We ran DFT-LDA on orthorhombic Ga2AlP3(100) surface (space group Imm2, No. 44) (5.8 Å slab) (remark: doubtful: it includes the strain energy of another functional's geometry) and found that its surface energy γ is 1.08 J m-2.

When bcc W is calculated with DFT-LDA, the cell volume per atom is 15.4 Å³ per atom. Experimentally, it has a volume of 15.85 Å³/atom (diffraction).

When trigonal CdZnS2(11-20) surface (space group P3m1, No. 156) (8.0 Å slab) is calculated with DFT-LDA (remark: doubtful: it includes the strain energy of another functional's geometry), the surface energy γ is 0.46 J m-2.

We ran r2SCAN+D3(BJ) on rhombohedral Cd2AsPSe6 (space group R3, No. 146) and found that its cell volume per atom is 25.3 Å³ per atom.

We ran DFT (PBE) on rhombohedral B2NP(11-20) surface (space group R3m, No. 160) (5.8 Å slab) and found that its electron affinity (EA) is 4.20 eV.

When the (010) surface of Pb3Sn2S5 (space group C2/m) (4.2 Å film) is calculated with DFT (PBE), the electron affinity (EA) is 3.21 eV.

We ran vdW-DF-C09 on the (001) surface of PdSb2 (space group Pa-3) (6.5 Å film) (remark: doubtful: it includes the strain energy of another functional's geometry) and found that its surface energy γ is 1.00 J m-2.

We ran DFT (PBEsol) on tetragonal Al2SbAs (space group P-4m2, No. 115) and found that its density ρ is 4.002 g/cm^3, its mean NN distance is 2.534 angstrom, its average bond length from Sb to its 4 closest atoms is 2.633 angstrom and its average bond length from As to its 4 closest atoms is 2.501 angstrom.

We ran PET-OMat-S (machine-learned potential) on wurtzite CdS (space group P63mc, No. 186) and found that its cell volume per atom is 26.2 Å³ per atom. Experiment gives it a volume of 25.12 Å³/atom (diffraction).

We ran DFT (PBE) on orthorhombic SiSn (space group Amm2, No. 38) and found that its unit-cell edge length a is 4.275 angstrom, its b is 8.579 angstrom, its c lattice constant is 12.19 angstrom, its density ρ is 4.364 g/cm^3, its mean NN distance is 2.577 angstrom and its smallest separation between two non-hydrogen atoms is 2.486 angstrom.

When Al2GaB3N6 (space group Cm) is calculated with DFT (PBEsol), the incompressibility is 250 GPa.

When the (11-20) surface of BaPbSSe (space group R3m) (4.5 Å film) is calculated with HSE06@PBE, the electron affinity (EA) is 1.74 eV.

We ran DFT (PBEsol) on a free-standing 2D crystal of Si3H (Br substitution at the outermost H sites) and found that its ionization potential (IP) is 5.28 eV.

When a neutral platinum vacancy (VPt) (site 1 of 2) in orthorhombic Pt3Ag (space group Cmmm, No. 65) (+0.5% biaxial strain in the (110) plane, 32-atom supercell) is calculated with DFT (PBEsol), the average outward displacement of the defect's nearest neighbors is -0.032 angstrom and the max. displacement of host atoms is 0.108 angstrom.

We ran DFT (PBE) on a free-standing 2D crystal of rhombohedral BiAsSeTe2 (space group R3m, No. 160) (thickness of 2 layers) (remark: doubtful) and found that its ionization potential (IP) is 4.82 eV.

When trigonal MnFeCo(11-20) surface (space group P3m1, No. 156) (4.8 Å slab) is calculated with DFT (PBE) (remark: doubtful), the electronic density of states near the Fermi level (within about 0.2 eV) is 1.766 states/eV per atom.

We ran rev-vdW-DF2 on a free-standing 2D crystal of α-GeSe (thickness of 2 layers) (remark: doubtful) and found that its energy of cleavage is 0.47 J m-2.

When trigonal Al2NP(11-20) surface (space group P3m1, No. 156) (8.7 Å slab) is calculated with DFT (PBE), the mean NN distance is 1.987 angstrom, the slab thickness d between the centres of the outermost atoms is 8.066 angstrom and the minimum interatomic distance is 1.811 angstrom.

We ran RPBE on tetragonal BaFe2As2(100) surface (9.8 Å slab) (remark: doubtful) and found that its workfunction is 3.65 eV. In experiments on BaFe2As2 (122-type iron arsenide, I4/mmm), the work function is 1.8 eV ((001) face, photoemission spectroscopy).

We ran r2SCAN meta-GGA on β-tin Si(001) surface (space group I41/amd, No. 141) (5.3 Å slab) (remark: doubtful: it includes the strain energy of another functional's geometry) and found that its surface energy γ is 0.70 J m-2. In the lab, Si (Fd-3m) shows a surface energy of 1.23 J/m² ({111} implied).

We ran DFT (PBE) on Zn substituting for Al in CsAlO2 (space group Fd-3m) (1 in 8) and found that its computed largest Eg near the Fermi energy is 4.003 eV and its computed HOMO-LUMO gap is 0.000 eV.

We ran DFT (PBE) on Mn substituting for Co in CoWP (space group Pnma) (1 in 8) and found that its unit-cell edge length a is 5.806 angstrom, its b is 3.749 angstrom, its c lattice constant is 6.741 angstrom, its average distance from the impurity site to the 4 nearest atoms is 2.261 angstrom and its per-atom volume change ΔV/V0 is 0.112 %.

We ran DFT (PBE) on the (11-20) surface of WC-type MoN (space group P-6m2) (10.1 Å film) and found that its electronic density of states near the Fermi level (within about 0.2 eV) is 0.547 states/eV per atom.

When a sheet of BiSbTe3 (space group P2/m) (1 layer) is calculated with PBE+D3, the electron affinity (EA) is 4.09 eV.

We ran DFT (PBE) on monoclinic AuAl(010) surface (space group P21/m, No. 11) (8.7 Å slab) and found that its mean NN distance is 2.573 angstrom, its slab thickness d between the centres of the outermost atoms is 6.808 angstrom and its minimum interatomic distance is 2.530 angstrom.

When trigonal GeSi3C3Sn (space group P3m1, No. 156) is calculated with PET-OMat-S (machine-learned potential), the arithmetic mean of the Voigt and Reuss shear moduli is 80.86 GPa, the Young's modulus (Voigt–Reuss–Hill average) is 201.0 GPa, the C11 is 221.2 GPa, the C12 is 68.93 GPa, the C13 is 75.98 GPa and the C33 is 300.8 GPa.

We ran PET-OMAD-S+D3(BJ) (machine-learned potential) on Bi2SbAsSe3Te3 (space group Pm) and found that its cell volume per atom is 27.0 Å³ per atom.

When a free-standing 2D crystal of 1T-HfS2 (thickness of 3 layers) is calculated with HSE06@PBE, the electron affinity (EA) is 4.84 eV.

We ran HSE06@PBE on a free-standing 2D crystal of monoclinic SbPO4 (space group P21/m, No. 11) (thickness 1 layer) and found that its computed bandgap is 5.93 eV.

We ran PET-OMAD-S (machine-learned potential) on L12 TiPt3(111) surface (space group Pm-3m, No. 221) (6.8 Å slab) and found that its surface energy γ is 1.87 J m-2.

We ran HSE06@PBE on a (110) film of ZrSiO4 (about 9 Å thick) and found that its computed smallest valence-to-conduction band gap at the same k-point is 6.415 eV.

We ran r2SCAN meta-GGA on Ta substituting for Zr in ZrNbF6 (space group Fm-3m) (1 in 4) and found that its energy of substitution is 3.92 eV.